Calculations on tetragonal AuTlS₂ in P4/mbm with r2SCAN yield a volume of 25.2 Å³/atom.
With r2SCAN, we obtain for tetragonal Cu₂ZnSnS₄ in I4̄2m a volume of 19.8 Å³/atom. Experiment gives Cu2ZnSnS4 (I-4) a volume of 20.02 Å³/atom (293 K, diffraction).
With PET-OMAD-S (machine-learned potential), we obtain for CaAuAl in P-62m a volume of 20.8 Å³/atom.
With HSE03, we obtain for tetragonal NbZn in P4/nmm a volume of 17.0 Å³/atom.